Computed values

Within hybrid DFT (HSE06), Tl-2212 (Tl2Ba2CaCu2O8) is found to have a V/N of 14.9 Å^3/atom. Experiment gives Tl2Ba2CaCu2O8 (I4/mmm) a volume of 14.52 Å³/atom (diffraction).
Within MS2, YB4 in P4/mbm, no. 127 is found to have a V/N of 10.0 Å^3/atom. Experimentally, it has a volume of 10.16 Å³/atom (diffraction).
3R-CuFeO2 was studied in revPBE, where its V/N equals 11.9 Å^3/atom. In experiments on it, the volume is 11.41 Å³/atom (diffraction).
SrB6 in Pm-3m, no. 221 was studied in BEEF-vdW, where its V/N equals 10.6 Å^3/atom.
Within DFT (LDA), L12 LaPd3 in Pm-3m is found to have a V/N of 17.4 Å^3/atom. Experimentally, LaPd3 (Pm-3m) has a volume of 18.85 Å³/atom (diffraction).
Within r²SCAN0, chalcopyrite CuGaSe2 in I-42d, no. 122 is found to have a V/N of 21.7 Å^3/atom. As measured, it has a volume of 21.76 Å³/atom (293 K, diffraction).
Within r²SCAN0, magnetoplumbite-type SrFe12O19 is found to have a V/N of 10.6 Å^3/atom. Experiment gives it a volume of 10.81 Å³/atom (293 K, diffraction).
Within r²SCAN+D4, beta-CdTeO3 is found to have a V/N of 14.8 Å^3/atom. In experiments on CdTeO3 (Pnma), the volume is 14.95 Å³/atom (293 K, diffraction).
Within r²SCAN+rVV10, hexagonal FeGe is found to have a V/N of 14.5 Å^3/atom. Experiment gives FeGe (P213) a volume of 12.89 Å³/atom (diffraction).
Within PBE+U, VMoO5 in P4/n, no. 85 is found to have a V/N of 15.3 Å^3/atom. Experiment gives VMoO5 (P4/n) a volume of 13.30 Å³/atom (diffraction).
monoclinic Ga2Se3 was studied in DFT (r2SCAN), where its V/N equals 25.2 Å^3/atom. Experiment gives it a volume of 24.56 Å³/atom (diffraction).
Within DFT-PBE, ZrPt in Cmcm is found to have a V/N of 19.4 Å^3/atom. Measurements on ZrPt (Pm-3m) find a volume of 18.13 Å³/atom (diffraction).
Within hybrid DFT (HSE06), AlB2-type TbB2 is found to have a V/N of 12.2 Å^3/atom. In experiments on it, the volume is 12.20 Å³/atom (diffraction).
MAX-phase Cr2AlC was studied in AM05, where its V/N equals 10.8 Å^3/atom.
Tl2Te3 in Cc, no. 9 was studied in DFT-PBE, where its V/N equals 37.3 Å^3/atom. Measurements on it find a volume of 32.91 Å³/atom (diffraction).
Within SCAN, stibnite Sb2S3 in Pnma is found to have a V/N of 25.4 Å^3/atom. Experimentally, it has a volume of 24.36 Å³/atom (diffraction).
vacancy-ordered double perovskite Cs2TeI6 was studied in DFT (LDA), where its V/N equals 40.5 Å^3/atom.
D023 HfAl3 in I4/mmm was studied in MACE-MPA-0 (a learned potential that was trained on PBE), at its own relaxed structure and not DFT's, where its V/N equals 16.9 Å^3/atom.
EuZn2P2 in P-3m1 was studied in optB86b-vdW, where its V/N equals 19.4 Å^3/atom.
Within vdW-DF3-opt2, HoN in Fm-3m, no. 225 is found to have a V/N of 14.2 Å^3/atom. As measured, it has a volume of 14.47 Å³/atom (diffraction).
Within r²SCAN+rVV10, at 300 K with vibrations, α-CsCl in Pm-3m is found to have a V/N of 35.3 Å^3/atom. In the lab, CsCl (Pm-3m) shows a volume of 35.04 Å³/atom (diffraction).
orthoferrite SmFeO3 in Pnma, no. 62 was studied in r²SCAN0, where its V/N equals 11.5 Å^3/atom. As measured, it has a volume of 11.63 Å³/atom (diffraction).
CsCl-type RuGa was studied in B3LYP, where its V/N equals 14.0 Å^3/atom. Measurements on RuGa (Pm-3m) find a volume of 13.64 Å³/atom (diffraction).
SrCrO4 in P21/c, no. 14 was studied in DFT-PBE, where its V/N equals 14.9 Å^3/atom. Experiment gives it a volume of 14.26 Å³/atom (diffraction).